Calculated properties

crystal  symmetry  system  functional  result  experiment
BAlN2  R3m, #160  -  PBEsol  density 3.348 g/cm3; average distance from each atom to its closest neighbor 1.654 Å; cell length a 2.843 Å; unit-cell edge length c 27.98 Å; average distance from the B site to its 4 nearest neighbors 1.673 Å  -
Li3Au intermetallic  Fm-3m, #225  -  PBEsol  density 6.038 g/cm3; average distance from each atom to its closest neighbor 2.689 Å; cell length a 6.211 Å; average distance from the Au site to its 8 nearest neighbors 2.689 Å  a = 6.302 Å (Fe3Al type (D0_3))
scandium copper arsenide (ScCuAs2)  P4/nmm, #129  -  PBEsol  density 6.538 g/cm3; average distance from each atom to its closest neighbor 2.602 Å; cell length a 3.765 Å; unit-cell edge length c 9.259 Å; average distance from the Sc site to its 12 nearest neighbors 2.922 Å  -
ZnO  F-43m  -  PBEsol  density 5.705 g/cm3; average distance from each atom to its closest neighbor 1.974 Å; cell length a 4.559 Å; average distance from the O site to its 4 nearest neighbors 1.974 Å  a = 4.47 Å (zinc-blende); ZnO (P63mc): density 5.6 g/cm³ (pigment)
zinc-blende ZnSe  F-43m, #216  -2.4% uniaxial strain along [001]  PBEsol  density 5.405 g/cm3; average distance from each atom to its closest neighbor 2.434 Å; minimum distance from Zn to its nearest neighbors 2.434 Å; longest Zn–neighbour distance in the first coordination sphere 2.434 Å; average strain perpendicular to the loading direction 0.921 %  unstrained ZnSe (cubic, F-43m): density 5.26 g/cm³
zirconium titanium boride (ZrTi2B6)  R-3m, #166  -  PBEsol  density 5.155 g/cm3; average distance from each atom to its closest neighbor 1.979 Å; cell length a 5.315 Å; unit-cell edge length c 9.946 Å; Ti–neighbour distance averaged over the 12 closest atoms 2.424 Å; Zr–neighbour distance averaged over the 12 closest atoms 2.432 Å  -
AuGa2  Fm-3m  +1.2% uniaxial strain along [001]  PBEsol  density 9.907 g/cm3; average distance from each atom to its closest neighbor 2.636 Å; minimum distance from Ga to its nearest neighbors 2.636 Å; longest Ga–neighbour distance in the first coordination sphere 2.636 Å; average strain perpendicular to the loading direction -0.557 %  -
B1 lithium chloride  -  -  PBEsol  density 2.169 g/cm3; average distance from each atom to its closest neighbor 2.532 Å; cell length a 5.064 Å; average distance from the Li site to its 6 nearest neighbors 2.532 Å  density 2.07 g/cm³ (theoretical density), a = 5.14 Å (298 K)
SrGaSiH  P3m1, #156  -  PBEsol  density 4.286 g/cm3; average distance from each atom to its closest neighbor 2.099 Å; cell length a 4.150 Å; unit-cell edge length c 4.843 Å; average distance from the Si site to its 3 nearest neighbors 2.447 Å  a = 4.188, c = 5.003 Å (diffraction)
PtRh intermetallic  P-3m1, #164  -  PBEsol  density 17.22 g/cm3; average distance from each atom to its closest neighbor 2.673 Å; cell length a 2.707 Å; unit-cell edge length c 9.059 Å; average distance from the Pt site to its 12 nearest neighbors 2.756 Å  -
body-centered tetragonal indium  -  at 2 GPa  PBEsol  density 7.766 g/cm3; average distance from each atom to its closest neighbor 3.242 Å; change in cell volume -4.076 %  In (face-centred tetragonal, I4/mmm) at ambient pressure: density 7.31 g/cm³ (293 K)
AgCuAl2 intermetallic  P4/mmm, #123  -  PBEsol  density 6.374 g/cm3; average distance from each atom to its closest neighbor 2.720 Å; cell length a 3.977 Å; unit-cell edge length c 3.713 Å; average distance from the Ag site to its 12 nearest neighbors 2.751 Å  -